Simulation summary

crystal	symmetry	system	theory	remark	result	experiment
AcAuTeO6	P312	-	rSCAN	doubtful: it includes the strain energy of another functional's geometry	enthalpy of formation -1.56 eV atom⁻¹	-
IrRbSbO₆	P312, #149	-	r2SCAN meta-GGA	-	maximum local spin moment 1.519 μ_B	-
CaCu2GeS4	I-42m	-	AK13	doubtful	m_h* (harmonic average over directions) 1.254 m_e	-
TaCa₂O₄	I4/mmm, #139	-	r2SCAN meta-GGA	-	V/N 13.5 Å^3/atom	-
PdRbCsSe₂	Imm2, #44	-	r2SCANh	doubtful: it includes the strain energy of another functional's geometry	energy measured from that of the C2/m ordering with an unlike-pair fraction of 71% 0.827 meV per atom	-
C₂H₄N₄	P2₁/c, #14	0.5 GPa	r2SCAN+D3(BJ)	-	V/N 9.9 Å^3/atom	C2H4N4 (P21/c) at ambient pressure: volume = 10.71 Å³/atom (200 K, diffraction)
CoBaO₂	Cmme, #67	biaxially strained by +1.5% in the (010) plane, cell otherwise fixed	r2SCAN meta-GGA	-	maximum local spin moment 2.508 μ_B	-
WC-type tungsten mononitride	-	uniaxial strain ε = +1.5% along [0001]	optB88-vdW	-	electronic DOS in a window of about ±0.2 eV centered on the Fermi energy 0.539 states/eV per atom; avg. Fermi velocity v_F 6.908 10⁵ m/s; strain energy 2.916 meV per atom; uniaxial stress (tension positive) 6.769 GPa	-
fcc Xe	Fm-3m	-	PET-OMat-S+D3(BJ) (machine-learned potential)	-	V/N 62.7 Å^3/atom	-
C₆H₁₈BGaO	P2₁/c, #14	1 GPa	r2SCAN+D3(BJ)	-	m_h* (harmonic average over directions) 3.674 m_e	-
Ga₄AlNP₄	R3m, #160	under biaxial strain of -3% in the (0001) plane	DFT (PBEsol)	-	V/N 17.3 Å^3/atom	-
RbIn2TiCl6	R3	+1.5% biaxial strain in the (0001) plane	WC	-	net spin moment 0.10 Bohr magnetons per atom	-
PtFeBa₂N	P4/mmm, #123	4 GPa	DFT-LDA	-	calculated band gap E_g 0.00 eV	-
Cu₄Pt₅Mo	P4/mmm, #123	under biaxial strain of +2% in the (001) plane	DFT (PBEsol)	-	V/N 13.7 Å^3/atom	-
MnTa₄	I4/m, #87	-	DFT (PBEsol)	-	V/N 16.2 Å^3/atom	-
OsTa₄	I4/m, #87	-	DFT-LDA	-	calculated band gap E_g 0.00 eV	-
Cu₂LiSc₂	I4/mmm, #139	-	HSE06 hybrid DFT	-	electronic DOS in a window of about ±0.2 eV centered on the Fermi energy 0.323 states/eV per atom	-
PtSn₂HfS₈	P3m1, #156	-	r2SCAN+rVV10	-	m_e* 0.58 m_e	-
Mn2B	I4/mcm	-	BEEF-vdW	-	electronic DOS in a window of about ±0.2 eV centered on the Fermi energy 0.911 states/eV per atom	-
Ni₂FeMn	Pmmm, #47	-	DFT (PBEsol)	not the ground state	maximum first-shell bond length around nickel 2.486 Å	-
Ta3Co7RuAl	P3m1	-	r2SCAN meta-GGA	-	density ρ 11.53 g/cm³; mean nearest-neighbour (NN) spacing 2.482 Å; a 4.735 Å; c-axis lattice parameter 8.036 Å; ⟨d⟩ from the Ru site to its 6 NNs 2.490 Å	-
MgCd3Te4	P-4m2	-	DFT (PBEsol)	-	C13 34.65 GPa; C33 50.19 GPa; C44 18.65 GPa; VRH Poisson's ratio 0.350; longitudinal acoustic velocity (polycrystalline average) 3.306 km/s; S-wave velocity of the polycrystalline material 1.589 km/s	-
InKAs	C2/m, #12	-	DFT (PBEsol)	-	frequency of the lowest Γ-point optical mode (negative values denote imaginary frequencies) 71.63 cm⁻¹	-
B₄PNSb₂	Pmm2, #25	-	PET-MAD-S 1.6 (machine-learned potential)	-	V/N 13.2 Å^3/atom	-
Pt₃V	I4/mmm, #139	constrained to the VAg₃ lattice	HISS	-	net spin moment 0.34 Bohr magnetons per atom	unstrained Pt3V (I4/mmm): saturation moment per atom = 0.025 μB (4.2 K, high-field magnetization to 150 kOe)
Bi₃Ba₆O₂	I4/mmm, #139	-	HSE06 hybrid DFT	-	calculated band gap E_g 0.00 eV	-
Mo₂S₂SeTe	-	two-dimensional crystal	DFT-LDA	doubtful	electron affinity χ 4.47 eV	-
calcium tungstate	I4₁/a, #88	under biaxial strain of +1% in the (100) plane	DFT (PBEsol)	-	m_e* 3.31 m_e	-
Pt₃W	P6₃/mmc, #194	constrained to the WRh₃ lattice	r2SCAN meta-GGA	-	reflectance at 589 nm 59.98 %; real part of the complex refractive index at 589 nm 4.010; extinction coefficient k at 589 nm 3.870; real part of the complex refractive index at 193 nm 1.344; extinction coefficient k at 193 nm 2.349	-
Cu₄Cr	I4/m, #87	-	PBEsol+SOC	-	electronic DOS in a window of about ±0.2 eV centered on the Fermi energy 0.560 states/eV per atom; maximum local spin moment 3.008 μ_B; maximum magnitude of the site-projected orbital moment 0.023 μ_B	-
AlGa₂B₂As₅	P1, #1	-	DFT-LDA	doubtful: it includes the strain energy of another functional's geometry	energy measured from that of the Cm ordering with an unlike-pair fraction of 42% -2.651 meV per atom	-
TiMgN₂	Pnma, #62	-	r2SCAN meta-GGA	-	m_e* 0.70 m_e	-